Compound	Space group	System	Functional	Remark	Result	lab value
(110)-oriented zinc-blende BP surface	F-43m	16.0 Å film	PBEsol	-	conduction band minimum below the vacuum level 5.21 eV	-
(100)-oriented SnGa surface	I-4m2	11.1 Å film	PBE	-	density of states N(E) averaged over approximately EF ± 0.2 eV 0.515 states/eV per atom	-
TaS2	R-3m	ultrathin sheet, 2 layers	PBE	-	density of states N(E) averaged over approximately EF ± 0.2 eV 0.474 states/eV per atom	-
(100)-oriented ordered Mg0.5Zn0.5F2 surface	Cmmm	13.4 Å film	HSE06@PBE	-	calculated energy band gap 6.58 eV	-
ordered W0.25Mo0.75S2	Pm	-	SCAN	-	density of states N(E) averaged over approximately EF ± 0.4 eV 0.283 states/eV per atom	-
rock-salt BaTe	Fm-3m	(110) surface, 4.9 Å film	PBEsol	-	mean distance to the closest neighbouring atom 3.281 Å; z_max − z_min of the slab's atomic positions 2.405 Å; minimum interatomic distance 3.281 Å	-
Li3Ag	Fm-3m	(110) surface, 4.5 Å film	PBEsol	doubtful	density of states N(E) averaged over approximately EF ± 0.2 eV 0.403 states/eV per atom	-
(11-20)-oriented GaCuAsBr surface	R3m	4.1 Å film	PBE	-	ionisation energy 5.27 eV	-
CdMnBr4	-	sheet	PBEsol	-	mean distance to the closest neighbouring atom 2.684 Å; vertical height h between the lowest and highest atoms 3.089 Å; lattice parameter a 3.880 Å; b 6.757 Å; Br–neighbour distance averaged over the 3 closest atoms 2.717 Å	-
(010)-oriented monoclinic Ga2S3 surface	Cc	6.4 Å film	PBE	doubtful: it includes the strain energy of another functional's geometry	γ_surf 0.38 J/m2	-
fluorite-type PtGa2	Fm-3m	(110) surface, 10.5 Å film	PBEsol	-	density of states N(E) averaged over approximately EF ± 0.2 eV 0.396 states/eV per atom	-
ilmenite-type LiTaO3	R-3	-	vdW-DF2	-	mean atomic volume 12.0 Å3/atom	LiTaO3 (R3c): volume = 10.57 Å³/atom (293 K, diffraction)
Sb2Se3	Pnma	sheet, 1 layer	PBE+D3	-	conduction band minimum below the vacuum level 4.50 eV	Sb2Se3 (Pnma): electron affinity = 4.15 eV
(11-20)-oriented VZrC2 surface	R-3m	4.7 Å film	r2SCAN	-	E_vac − EF 3.82 eV	-
PbSi3C4	P3m1	-	PET-OMat-S (machine-learned potential)	-	lowest Γ-point phonon frequency excluding acoustic modes (imaginary reported as negative) 84.11 cm⁻¹	-
(11-20)-oriented AlInO3 surface	R3c	5.1 Å film	LDA	-	calculated energy band gap 1.71 eV	-
Ga2CO	P3m1	-	LDA	-	density of states N(E) averaged over approximately EF ± 0.4 eV 0.108 states/eV per atom	-
InZnScO4	R3m	F atom occupying an O lattice site (next to 1 Sc and 3 Zn), 1 in 16	PBEsol	-	lattice parameter a 3.418 Å; unit-cell parameter c 26.68 Å; average nearest-neighbor distance at the 4-coordinate dopant site 2.250 Å; relative change in volume per atom 1.988 %	-
Ga3CuLa	I4mm	-	LDA	-	density of states N(E) averaged over approximately EF ± 0.4 eV 0.333 states/eV per atom	-
(010)-oriented diaspore-type HGaO2 surface	-	6.0 Å film	PBEsol	-	conduction band minimum below the vacuum level 4.47 eV	-
(11-20)-oriented Tl3AsSe3 surface	R3m	9.7 Å film	HSE06@PBE	-	ionisation energy 4.99 eV	-
(100)-oriented ordered Cd0.8Zn0.2S0.6Se0.4 surface	Imm2	4.1 Å film	PBEsol	-	mean distance to the closest neighbouring atom 2.400 Å; z_max − z_min of the slab's atomic positions 2.886 Å; minimum interatomic distance 2.237 Å	-
FeTe2	-	(010)-cut slab, about 9 Å thick, with Se for the outermost Te	PBE	-	E_vac − EF 4.85 eV	-
VTiO4	Cmmm	-	vdW-DF2	-	density of states N(E) averaged over approximately EF ± 0.2 eV 0.486 states/eV per atom; spin polarisation of the electronic states near the Fermi level 99.94 %; maximum site-projected spin moment 0.942 μ_B	-
(110)-oriented CsCl-type KI surface	-	12.3 Å film	HSEsol	-	conduction band minimum below the vacuum level 1.82 eV	KI (Fm-3m): electron affinity = 1.1 eV
ordered Al0.5Sc0.25In0.25N	R3m	Ge atom occupying an In lattice site, 1 in 4	PBEsol	-	lattice parameter a 3.038 Å; unit-cell parameter c 29.92 Å; average nearest-neighbor distance at the 6-coordinate dopant site 2.187 Å; relative change in volume per atom -1.413 %	-
Ta2O5	Pmmn	(010) surface, 6.5 Å film	PBEsol	-	mean distance to the closest neighbouring atom 1.926 Å; z_max − z_min of the slab's atomic positions 4.522 Å; minimum interatomic distance 1.879 Å	-
(11-20)-oriented Pb2PF surface	R-3m	6.2 Å film	LDA	-	density of states N(E) averaged over approximately EF ± 0.2 eV 0.293 states/eV per atom	-
ordered MgSn0.5Si0.5N2	I-4	Ge atom occupying a Si lattice site, 1 in 4	PBE	-	lattice parameter a 4.752 Å; unit-cell parameter c 8.956 Å; average nearest-neighbor distance at the 4-coordinate dopant site 1.885 Å; relative change in volume per atom 1.356 %	-
PbO	-	Al atom occupying a Pb lattice site in a sheet, 25% Al	HSE06@PBE	doubtful	ionisation energy 3.06 eV	-
SnZrS2Se2	Pm	-	PBE+D3(BJ)	-	lattice parameter a 5.942 Å; b 3.697 Å; unit-cell parameter c 6.568 Å; density 4.973 g/cm³; mean distance to the closest neighbouring atom 2.585 Å; β angle of the conventional unit cell 91.35 degrees	-
Cs2BrCl	R-3m	(11-20) surface, 10.0 Å film	HSE06@PBE	-	calculated smallest direct gap 5.102 eV	-